monoclinic Mg4 Ni1 O5 in C2/m, no. 12, (100) face, 17.1 Å slab by vdW-DF2 => net magnetic moment 0.20 μB/atom
Heusler TiCo₂Si, (110) face, 4.0 Å slab by vdW-DF2 (remark: doubtful) => net magnetic moment 0.00 μB/atom
tetragonal Ag1 Ir1 Ni6 in P4/mmm, no. 123 by DFT-r2SCAN (remark: doubtful) => net magnetic moment 0.69 μB/atom
Au5 Co1, slab model of the (101) surface, parent-cubic {331} orientation, thickness of about 11 Å, with replacement of the outermost gold by zinc by HSE12 => net magnetic moment 0.38 μB/atom
orthorhombic Ge3 Mn2 Pd1 Sc3 in Amm2, no. 38 by HSE03 (remark: not the ground state) => net magnetic moment 0.88 μB/atom
hexagonal Co1 Ni3 in P6̄m2, no. 187 by DFT-r2SCAN => net magnetic moment 1.00 μB/atom; vs experimental value: Co1 Ni3 (alloy, Fm-3m): saturation moment per atom = 0.9625 μB (magnetic induction)
orthorhombic Co3 Cu1 in Pmmn, no. 59 by DFT-HSE06 (remark: doubtful: the cell isn't fully relaxed) => net magnetic moment 1.49 μB/atom
RbCrI3 in C2/m by DFT-PBEsol => net magnetic moment 0.80 μB/atom